| Compound | Symmetry | Case | Theory | Average volume per atom [Å^3/atom] | observed |
|---|---|---|---|---|---|
| Sn3SSe2 | #65 | - | PBEsol | 25.6 | - |
| NbReS2Se2 | #160 | - | PBE+D3(BJ) | 18.5 | - |
| PtPbSeTe | P4/mmm | - | r²SCAN+SOC | 24.7 | - |
| In2GaAlP4 | #160 | +2.4% [11-20] uniaxial strain | PBE | 23.8 | - |
| GeSi2N4 | Imma | +0.8% biaxial strain in the (001) plane | SevenNet-0 (machine-learned potential) | 9.1 | - |
| monoclinic Cu2SnS3 | - | +1.2% isotropic strain within the (001) plane | r²SCAN | 20.3 | unstrained Cu2SnS3 (Cc): volume 20.06 Å³/atom (293 K, diffraction) |
| W2MoS4Se2 | #156 | +2% [0001] uniaxial strain | PBE+D3(BJ) | 18.4 | - |
| CaZnO2 | #65 | - | PBEsol | 15.0 | - |
| Zn2GaAl3O8 | Cm | +1.5% biaxial strain in the (001) plane | PBE | 10.5 | - |
| Sr2ZnS3 | #62 | +1.2% isotropic strain within the (001) plane | PBE | 24.4 | - |
| AgCuO | #63 | +1.5% isotropic strain within the (100) plane | PBEsol | 13.5 | - |
| Ba2FeVO6 | Pmm2 | - | MACE-MPA-0 (machine-learned potential) | 13.5 | - |
| YGa3Al2N6 | #156 | - | PET-MAD-S 1.6 (machine-learned potential) | 12.1 | - |
| HfWN2 | P3m1 | - | r²SCAN+SOC | 13.1 | - |
| Ti | #229 | - | r²SCAN | 17.9 | volume 17.68 Å³/atom (298 K, diffraction) |
| 2H-SiC | #186 | from an initial WZ structure | rev-vdW-DF2 | 10.5 | volume 10.34 Å³/atom (diffraction) |